Calculated properties

* ZnAl3ZrN5 (R3m), gap: HSE06, wavelength: 589, thickness: 500: r2SCAN with independent particles and HSE06's gap spread of the absorption onset energy E_onset between polarisations 0.29 eV, linear absorption coefficient at a wavelength of 589 nm 0.00 per μm, maximum theoretical power conversion efficiency (PCE) of a solar absorber layer 500 nm thick 0.1 %, electronic contribution to the relative permittivity at the independent-particle level 5.33, Abbe coefficient 19.6
* LiCaBr3Cl2 (Pnma), gap: HSE06, wavelength: 589, thickness: 500: r2SCAN with independent particles and HSE06's gap spread of the absorption onset energy E_onset between polarisations 0.55 eV, linear absorption coefficient at a wavelength of 589 nm 0.00 per μm, maximum theoretical power conversion efficiency (PCE) of a solar absorber layer 500 nm thick 5.1 %, electronic contribution to the relative permittivity at the independent-particle level 4.46
* Rb2HfO3 (P21), gap: HSE06, wavelength: 470, thickness: 500: r2SCAN with independent particles and HSE06's gap spread of the absorption onset energy E_onset between polarisations 0.26 eV, linear absorption coefficient at a wavelength of 470 nm 0.00 per μm, maximum theoretical power conversion efficiency (PCE) of a solar absorber layer 500 nm thick 0.0 %, electronic contribution to the relative permittivity at the independent-particle level 2.83, Abbe coefficient 44.6
* Ga2As2HBr (R3m): r2SCAN+rVV10 with independent particles and HSE06's gap spread of the absorption onset energy E_onset between polarisations 1.39 eV, electronic contribution to the relative permittivity at the independent-particle level 7.06, maximum theoretical power conversion efficiency (PCE) of a solar absorber layer 500 nm thick 23.5 %, linear absorption coefficient at a wavelength of 589 nm 1.77 per μm
* Ti2O3 (Fddd): r2SCAN+U with independent particles and r2SCAN+U's gap spread of the absorption onset energy E_onset between polarisations 0.38 eV, electronic contribution to the relative permittivity at the independent-particle level 14.15, linear absorption coefficient at a wavelength of 589 nm 40.62 per μm, maximum theoretical power conversion efficiency (PCE) of a solar absorber layer 30 nm thick 7.8 %; vs experimental value: Ti2O3 (R-3c): electronic permittivity = 31.2 (in the basal plane, IR reflectance oscillator fit)
* Fe5O6 (P21), gap: HSE06, wavelength: 589, thickness: 30: r2SCAN+U with independent particles and HSE06's gap spread of the absorption onset energy E_onset between polarisations 0.00 eV, linear absorption coefficient at a wavelength of 589 nm 18.99 per μm, maximum theoretical power conversion efficiency (PCE) of a solar absorber layer 30 nm thick 12.4 %, electronic contribution to the relative permittivity at the independent-particle level 5.96
* Ga2Se5 (I4/m): r2SCAN with independent particles and HSE06's gap spread of the absorption onset energy E_onset between polarisations 0.23 eV, electronic contribution to the relative permittivity at the independent-particle level 10.65, maximum theoretical power conversion efficiency (PCE) of a solar absorber layer 500 nm thick 15.0 %, linear absorption coefficient at a wavelength of 589 nm 0.00 per μm
* Ga2SnSe3 (P3m1): r2SCAN+rVV10 with independent particles and HSE06's gap spread of the absorption onset energy E_onset between polarisations 1.10 eV, electronic contribution to the relative permittivity at the independent-particle level 7.70, maximum theoretical power conversion efficiency (PCE) of a solar absorber layer 500 nm thick 19.9 %, linear absorption coefficient at a wavelength of 589 nm 1.31 per μm
* ThMo6Se8 (R-3), gap: HSE06, wavelength: 1550, thickness: 500: r2SCAN+rVV10 with independent particles and HSE06's gap spread of the absorption onset energy E_onset between polarisations 0.10 eV, linear absorption coefficient at a wavelength of 1550 nm 0.00 per μm, maximum theoretical power conversion efficiency (PCE) of a solar absorber layer 500 nm thick 27.1 %, electronic contribution to the relative permittivity at the independent-particle level 15.66
* MnFe2CrO6 (P1): r2SCAN+U with independent particles and r2SCAN+U's gap spread of the absorption onset energy E_onset between polarisations 0.25 eV, electronic contribution to the relative permittivity at the independent-particle level 7.28, linear absorption coefficient at a wavelength of 589 nm 12.71 per μm, maximum theoretical power conversion efficiency (PCE) of a solar absorber layer 30 nm thick 6.8 %
* LaTi7O12 (P1), gap: own, wavelength: 589, thickness: 30: r2SCAN+U with independent particles and r2SCAN+U's gap spread of the absorption onset energy E_onset between polarisations 0.09 eV, linear absorption coefficient at a wavelength of 589 nm 18.15 per μm, maximum theoretical power conversion efficiency (PCE) of a solar absorber layer 30 nm thick 10.9 %, electronic contribution to the relative permittivity at the independent-particle level 7.94
* chromium(III) vanadate (CrVO4) (Cc): r2SCAN+U with independent particles and r2SCAN+U's gap spread of the absorption onset energy E_onset between polarisations 0.09 eV, electronic contribution to the relative permittivity at the independent-particle level 9.11, linear absorption coefficient at a wavelength of 589 nm 23.32 per μm, maximum theoretical power conversion efficiency (PCE) of a solar absorber layer 50 nm thick 16.3 %
* Ag2HgSiSe3S (Cm): r2SCAN+rVV10 with independent particles and HSE06's gap spread of the absorption onset energy E_onset between polarisations 0.46 eV, electronic contribution to the relative permittivity at the independent-particle level 7.62, maximum theoretical power conversion efficiency (PCE) of a solar absorber layer 500 nm thick 27.8 %, linear absorption coefficient at a wavelength of 589 nm 6.89 per μm
* YTa2O5N (Pc), gap: HSE06, wavelength: 589, thickness: 500: r2SCAN with independent particles and HSE06's gap spread of the absorption onset energy E_onset between polarisations 0.11 eV, linear absorption coefficient at a wavelength of 589 nm 0.00 per μm, maximum theoretical power conversion efficiency (PCE) of a solar absorber layer 500 nm thick 0.0 %, electronic contribution to the relative permittivity at the independent-particle level 5.05, Abbe coefficient 25.9
* K5TeSe2 (I4/m): r2SCAN with independent particles and HSE06's gap spread of the absorption onset energy E_onset between polarisations 1.45 eV, electronic contribution to the relative permittivity at the independent-particle level 4.74, maximum theoretical power conversion efficiency (PCE) of a solar absorber layer 500 nm thick 11.6 %
* InTeI (P3m1): r2SCAN+rVV10 with independent particles and HSE06's gap spread of the absorption onset energy E_onset between polarisations 0.63 eV, electronic contribution to the relative permittivity at the independent-particle level 6.30, maximum theoretical power conversion efficiency (PCE) of a solar absorber layer 500 nm thick 22.0 %, linear absorption coefficient at a wavelength of 589 nm 1.58 per μm
* PtSnSe (R3), gap: HSE06, wavelength: 589, thickness: 500: r2SCAN+rVV10 with independent particles and HSE06's gap spread of the absorption onset energy E_onset between polarisations 0.00 eV, linear absorption coefficient at a wavelength of 589 nm 30.89 per μm, maximum theoretical power conversion efficiency (PCE) of a solar absorber layer 500 nm thick 21.8 %, electronic contribution to the relative permittivity at the independent-particle level 18.91
* Li2Sr5Ca10Si4S18 (R-3m): r2SCAN+rVV10 with independent particles and HSE06's gap spread of the absorption onset energy E_onset between polarisations 2.22 eV, maximum theoretical power conversion efficiency (PCE) of a solar absorber layer 500 nm thick 25.8 %
* tenorite (copper monoxide): r2SCAN+U with independent particles and r2SCAN+U's gap spread of the absorption onset energy E_onset between polarisations 0.11 eV, electronic contribution to the relative permittivity at the independent-particle level 6.72, linear absorption coefficient at a wavelength of 589 nm 6.86 per μm, maximum theoretical power conversion efficiency (PCE) of a solar absorber layer 30 nm thick 7.8 %; vs experimental value: electronic permittivity = 6.45 (polycrystal, ellipsometry)
* TaW2ReS8 (Amm2): r2SCAN with independent particles and HSE06's gap spread of the absorption onset energy E_onset between polarisations 0.51 eV, electronic contribution to the relative permittivity at the independent-particle level 10.05, maximum theoretical power conversion efficiency (PCE) of a solar absorber layer 500 nm thick 10.3 %, linear absorption coefficient at a wavelength of 589 nm 0.00 per μm
* chalcopyrite ZnSiSb2, gap: own, wavelength: 589, thickness: 500: r2SCAN with independent particles and r2SCANh's gap spread of the absorption onset energy E_onset between polarisations 0.10 eV, linear absorption coefficient at a wavelength of 589 nm 9.22 per μm, maximum theoretical power conversion efficiency (PCE) of a solar absorber layer 500 nm thick 23.3 %, electronic contribution to the relative permittivity at the independent-particle level 12.69
* Zn2SnS2Cl4 (P-4m2), gap: HSE06, wavelength: 299, thickness: 500: r2SCAN+rVV10 with independent particles and HSE06's gap spread of the absorption onset energy E_onset between polarisations 1.02 eV, linear absorption coefficient at a wavelength of 299 nm 3.22 per μm, maximum theoretical power conversion efficiency (PCE) of a solar absorber layer 500 nm thick 4.0 %, electronic contribution to the relative permittivity at the independent-particle level 3.97, Abbe coefficient 18.6
* Ga8Ge2As8H9Cl8F (P3m1): r2SCAN with independent particles and HSE06's gap spread of the absorption onset energy E_onset between polarisations 2.98 eV, electronic contribution to the relative permittivity at the independent-particle level 5.50, maximum theoretical power conversion efficiency (PCE) of a solar absorber layer 500 nm thick 26.3 %, linear absorption coefficient at a wavelength of 589 nm 1.59 per μm
* CdSn2GeSe4 (R3m), gap: HSE06, wavelength: 589, thickness: 500: r2SCAN with independent particles and HSE06's gap spread of the absorption onset energy E_onset between polarisations 0.03 eV, linear absorption coefficient at a wavelength of 589 nm 29.93 per μm, maximum theoretical power conversion efficiency (PCE) of a solar absorber layer 500 nm thick 26.2 %, electronic contribution to the relative permittivity at the independent-particle level 15.03